Computed values

At the r2SCAN+rVV10 level, HfGaSbO6 (Pca2_1, orthorhombic) shows a magnetic moment of 0.00 μB per atom.

At the r2SCAN+rVV10 level, the (110) surface of chalcopyrite CdSnAs2 (I-42d) shows an ionization energy of 5.18 eV.

At the r2SCAN+U level, NbAl2MnLi3O7 (P3m1, trigonal) shows a bulk modulus of 150 GPa.

At the DFT (r2SCAN) level, Fe3Li2N3 (P1, triclinic) shows a largest atomic moment of 3.13 μB, a magnetisation of 0.00 T and a lead of parallel spins over the best other order of -331 meV per magnetic atom.

As measured, V2O5 (Pmmn) has a volume of 12.91 Å³/atom (diffraction). At the r2SCAN+rVV10 level, vanadia (P321, trigonal) shows a volume of 17.3 Å³ per atom.

In the lab, PdH (Fm-3m) shows a volume of 8.12 Å³/atom (diffraction). At the DFT (r2SCAN) level, palladium monohydride (Fm-3m, cubic) shows a volume of 8.6 Å³ per atom.

At the DFT (r2SCAN) level, Ti2Co3YN4 (C2/m, monoclinic) shows a formation energy of -1.09 eV per atom.

According to DFT (r2SCAN), Hf3YN5 (Cm, monoclinic) has a magnetic moment of 0.00 μB per atom.

According to DFT (r2SCAN), Co7Ni (Fm-3m) has a density of 9.10 g/cm³, an energy above competing phases of 17 meV/atom, a cohesive energy of 4.71 eV/atom and a states at Fermi level of 0.77 per eV per atom.

According to DFT (r2SCAN), AlBeBON2 (R3m, rhombohedral) has a shear modulus of 248 GPa and a Young's modulus of 575 GPa.

At the r2SCAN+rVV10 level, CoLi2H2 (I4/mmm, tetragonal) shows a formation energy of -0.18 eV per atom.

At the DFT-PBEsol level, ScCoPdSn (P4/nmm) shows a largest atomic moment of 0.92 μB, a magnetisation of 0.00 T, a size of the spin polarisation at Fermi level of 0.00 % and a lead of parallel spins over the best other order of -15 meV per magnetic atom.

According to r2SCAN+U, MnMoBO4 (Pnma) has a density of 5.09 g/cm³ and an energy above competing phases of 23 meV/atom.

According to DFT (r2SCAN), Cu2WBa (Pmma, orthorhombic) has a density of 8.13 g/cm³, an energy above competing phases of 80 meV/atom, a cohesive energy of 4.39 eV/atom and a states at Fermi level of 0.48 per eV per atom.

According to r2SCAN+rVV10, PtCo2S3 (I4/mmm, tetragonal) has a volume of 15.3 Å³ per atom.

At the DFT (r2SCAN) level, MnSr2S3 (Pmn2_1, orthorhombic) shows a formation energy of -1.99 eV per atom.

According to r2SCAN+U, Fe12LaKO20 (F23, cubic) has a shear modulus of 28 GPa and a Young's modulus of 74 GPa.

According to DFT-PBEsol, the (100) surface plane of Co3CrZr4As4 (Pm, monoclinic) has a surface energy of 2.13 J/m².

At the DFT (r2SCAN) level, Ru3ScGe (P-6, hexagonal) shows a volume of 15.4 Å³ per atom.

At the DFT (r2SCAN) level, Fe3H (P4/nmm, tetragonal) shows a largest atomic moment of 2.77 μB, a magnetisation of 2.43 T, a size of the spin polarisation at Fermi level of 43 % and a lead of parallel spins over the best other order of 190 meV per magnetic atom.

At the DFT (r2SCAN) level, CdMgO2 (I4_1/amd, tetragonal) shows a formation energy of -2.03 eV per atom.

According to r2SCAN+rVV10, Hg3MgO4 (Pmc2_1, orthorhombic) has a formation energy of -1.04 eV per atom.

According to DFT-PBEsol, trimanganese silicide (Pm-3n, cubic) (remark: the magnetic order is undecided) has a magnetic moment of 0.00 μB per atom.

At the r2SCAN+rVV10 level, Zn3TeSe2 (Imm2, orthorhombic) shows a shear modulus of 28 GPa and a Young's modulus of 73 GPa.